Formula & Space group & System & Theory & Remark & Result & measured \\
\hline
WV$_{3}$S$_{2}$Se$_{6}$ & P3m1 & - & r2SCAN+rVV10 & - & ρ 6.078 g/cm3; ⟨d$_{NN}$⟩ 2.459 angstrom; unit-cell parameter a 3.289 angstrom; unit-cell edge length c 25.50 angstrom; ⟨d⟩ from the V site to its 6 NNs 2.450 angstrom & - \\
arsenopyrite-type RhSb$_{2}$ & - & -1.2% strain applied along the [100] axis & HSE06 & - & calculated bandgap energy 0.19 eV & - \\
O1-NiO$_{2}$ & P-3m1 & -3% strain applied along the [0001] axis & rVV10 & doubtful: it relaxed to a cell whose proportions differ from the given one's by over 8% & m$_{h}$* (harmonic average over directions) 3.067 m_e; strain energy per atom 1.505 meV/atom; longitudinal stress in uniaxial tension (+) or compression (−) -1.719 GPa & - \\
NiAs-type PtSn & P6$_{3}$/mmc & - & AM05 & - & N(E) within ~0.2 eV of E$_{F}$ 0.370 states/eV per atom; Fermi velocity averaged over the Fermi surface 9.760 10⁵ m/s; VRH shear modulus G 40.19 GPa; VRH Young's modulus 110.3 GPa; elastic stiffness coefficient c$_{11}$ 172.0 GPa; elastic stiffness coefficient c$_{12}$ 140.9 GPa & - \\
CdCN$_{2}$ & R-3m & - & ωB97X & - & calculated E$_{g}$ (direct) 8.343 eV & - \\
CuS$_{2}$C$_{2}$O$_{6}$F$_{6}$ & P-1 & -0.5% strain applied along the [010] axis & rev-vdW-DF2 & - & maximum site-projected spin moment 0.659 μ_B; strain energy per atom 0.132 meV/atom; longitudinal stress in uniaxial tension (+) or compression (−) -0.147 GPa & - \\
Zn3Sn2Se2Te3 & C2/m & - & LDA & - & calculated bandgap energy 0.00 eV & - \\
Co2Pd2Cu3 & Imm2 & +2% uniaxial strain along [100] & HSEsol & - & magnetization M 0.71 μB/atom & - \\
KNbO$_{3}$ & Pm-3m & P = 4 GPa & PBEsol & - & average volume per atom 12.4 Å^3/atom & KNbO3 (P4mm) at ambient pressure: volume 12.98 Å³/atom (diffraction) \\
La$_{5}$Si$_{2}$O$_{12}$ & C2/m & - & r2SCAN & - & ⟨d⟩ from the Si site to its 6 NNs 1.840 angstrom & - \\
CoMo$_{2}$Ni$_{3}$GeSi$_{5}$ & P4mm & - & MACE-MPA-0 (machine-learned potential) & - & VRH shear modulus G 57.41 GPa; VRH Young's modulus 153.5 GPa; ν$_{VRH}$ 0.337 & - \\
Ag₂BeGeS₄ & I4̄, #82 & - & r2SCAN & doubtful: two programs disagree under PBEsol & k (589 nm) 0.047 & - \\